Simulation summary

MACE-MPA-0 (machine-learned potential) predicts that Mg6SnO8 (space group Fm-3m) has a bulk modulus B_0 of 128 GPa.
mBJ predicts that SrPbMgH₆ (space group P3m1, #156) ([0001]–[11̄00] shear strain: +3.6%) has a median optical excitation energy of 5.500 eV.
r²SCAN gives ordered Al₀.₅Ga₀.₅N (space group P3m1, #156) (-1.2% uniaxial strain parallel to [112̄0]) a hole eff. mass (directional harmonic avg.) of 0.643 m0, a strain-induced change in total energy of 1.655 meV atom⁻¹ and an axial stress under uniaxial loading (tensile positive) of -3.903 GPa.
PET-OMAD-S (machine-learned potential) predicts that Sn₈Ge₃C₅ (space group Pm, #6) has a wavenumber of the lowest-lying optical phonon at the Brillouin zone centre (negative if imaginary) of -53.85 cm^-1.
PET-MAD-S 1.6 (machine-learned potential) gives In3B4N6As (space group R3m) an E_f of 0.02 eV per atom.
r²SCAN predicts that ordered Ta₀.₆Nb₀.₄C (space group Immm, #71) ((010) plane strained biaxially by +0.75%) has a maximum distance from Nb to its first-shell neighbors of 2.268 Å and a lattice strain Δd/d_0 of the (010) planes of -0.232 %.
LDA predicts that CrAu₃ (space group I4/mmm, #139) has a volume per atom of 15.8 Å3/atom.
rev-vdW-DF2 predicts that PdHF₆ (space group C2/m, #12) (remark: doubtful: the average over energy may be far from the value at the Fermi level itself, and can even change the other way) has a DOS within ~0.2 eV of E_F of 0.790 states/eV per atom.
PET-OMat-S (machine-learned potential) predicts that TiNi4Pt5 (space group P4/mmm) has an E_f of -0.28 eV per atom.
OFR2 gives SrPtAl₂ (space group P2₁/m, #11) (lattice fixed to that of SrFeAl₂) a calculated band gap of 0.00 eV.
PBEsol predicts that BaMgNi₅P₂ (space group P4/mmm, #123) has a unit-cell parameter a of 3.946 Å, a c of 8.797 Å, a crystallographic density D_x of 6.269 g/cm3 and a ⟨d_NN⟩ of 2.376 Å.
r²SCAN gives Ag₆CdAl (space group P4/mmm, #123) a volume per atom of 17.3 Å3/atom.
PBEsol gives ordered ZnSi₀.₇₅Ge₀.₂₅O₃ (space group P1̄, #2) (under 10 GPa) a volume per atom of 8.3 Å3/atom.
PBEsol+SOC gives Mn₂HgC (space group R3̄m, #166) a magnetic moment of 1.14 μB per atom.
rSCAN predicts that TiNi₂Pt (space group P4/mmm, #123) has a mean magnitude of the group velocity on the Fermi surface of 2.509 10⁵ m/s.
HSE06 predicts that CsAuO (space group I4/mmm, #139) has a volume per atom of 27.6 Å3/atom. In experiments on CsAuO (I4/mmm), the volume is 26.54 Å³/atom (diffraction).
HSE06 gives ScMnSi (space group Pnma, #62) (lattice fixed to that of ScMnGe) a magnetic moment of 0.00 μB per atom.
HSE06 gives PuNTe (space group P4/nmm, #129) ((001) plane strained biaxially by +2%) a DOS within ~0.2 eV of E_F of 0.369 states/eV per atom, a spin polarisation of the electronic states near the Fermi level of 6.84 % and a maximum local spin moment of 3.655 Bohr magnetons.
MACE-MPA-0 (machine-learned potential) predicts that Sn3Pb3S2Te4 (space group Pm) has a bulk modulus B_0 of 31 GPa.
r²SCANh gives 87R-silicon carbide a volume per atom of 10.3 Å3/atom. In experiments on it, the volume is 10.35 Å³/atom (diffraction).
r²SCAN predicts that ZrWN2 (space group P-6) (-3% biaxial strain in the (0001) plane, other dimensions held) has a DOS within ~0.4 eV of E_F of 0.149 states/eV per atom, a strain-induced change in total energy of 50.04 meV atom⁻¹ and a half-trace of the in-plane stress tensor (compression negative) of -23.70 GPa.
HSE06 predicts that alpha-quartz GeO2 (space group P3121) (-3% uniaxial strain along [0001]) has a calculated smallest valence-to-conduction band gap at the same k-point of 5.652 eV. As measured, unstrained GeO2 (hexagonal, quartz type, P3121) has a band gap of 6.6 eV.
LDA gives CsScSSe (space group R3m, #160) a volume per atom of 25.6 Å3/atom.
r²SCAN predicts that BaPd₃Ge (space group Imma, #74) has an E_f of -0.66 eV per atom.